At the r²SCAN+SOC level, the (100) surface of HfZrSi2 in P21/c (12.2 Å film) shows a calculated band-gap energy of 0.00 eV.
At the HSE06@PBE level, a (110)-oriented film of PbSe (around 13 angstroms thick, outermost lead swapped out for tin) shows a calculated band-gap energy of 1.28 eV.
At the PBEsol level, a (0 0 1)-oriented pyrite-type PdSb2 surface (9.8 Å thick) shows a calculated band-gap energy of 0.00 eV. Experimentally, bulk PdSb2 (Pa-3) has a band gap of 0 eV (a metal, no gap).
According to HSE06@PBE, tetragonal perovskite TaSrNO2 has a calculated band-gap energy of 2.24 eV. In the lab, it shows an optical gap of 2.1 eV (powder, diffuse reflectance onset).
At the HSE06 level, cubic perovskite ZrBaO3 shows a calculated band-gap energy of 4.74 eV. Measurements on it find a band gap of 5.1 eV (powder, UV-vis diffuse reflectance).
According to PBE, a (0 0 1)-oriented Ta4N5 surface in I4/m (6.4 Å thick) has a calculated band-gap energy of 0.00 eV.
According to rSCAN, InBP2 in R3m has a calculated band-gap energy of 0.19 eV.
According to PBEsol, Al2BiLaO6 in P4/mmm has a calculated band-gap energy of 3.06 eV.
At the PBE level, a (1 1 0)-oriented Heusler SnNi2Mn surface (8.4 Å thick) shows a calculated band-gap energy of 0.00 eV.
According to HSE06@PBE, the (001) surface of PtPdSe4 in P21/c (5.9 Å film) has a calculated band-gap energy of 1.64 eV.
According to PBE0@PBE, MoWO6 in Amm2 has a calculated band-gap energy of 2.44 eV.
At the HSEsol level, Mg4SiGe in P4/mmm shows a calculated band-gap energy of 0.39 eV.
At the HSE06@PBE level, rutile HfO2 in P42/mnm shows a calculated band-gap energy of 5.70 eV. In the lab, HfO2 (monoclinic, P21/c) shows a band gap of 5.8 eV.
At the LDA level, the (001) surface of monoclinic LaTaO4 in P21/c (11.4 Å film) shows a calculated band-gap energy of 3.84 eV.
At the GW (G0W0 from PBE) level, SnGe2SiO8 in Pm shows a calculated band-gap energy of 3.74 eV.
According to PBE+D3(BJ), a (11-20)-oriented PbBaH6 surface in R-3m (10.9 Å thick) has a calculated band-gap energy of 0.30 eV.